Simulation summary

formula, symmetry, theory, size of the largest magnetic moment inside any iron atomic sphere [Bohr magnetons], size of the largest magnetic moment inside any oxygen atomic sphere [Bohr magnetons], observed
Sr₂FeO₄, P2₁/c, HSE, 2.98, 0.15, "Sr2FeO4 (I4/mmm): ordered moment 3.5 μB (for Fe, the largest in a cycloid that falls to 1.9 μB, at 1.8 K, by neutron diffraction, on a powder)"